Computed values

Formula & Symmetry & Case & Method & Cell volume per atom [Å^3/atom] & measured \\
\hline
C13H10N4O5 & C2 & at 1 GPa & r²SCAN+D3(BJ) & 9 & C13H10N4O5 (C2) at ambient pressure: volume 9.89 Å³/atom (120 K, diffraction) \\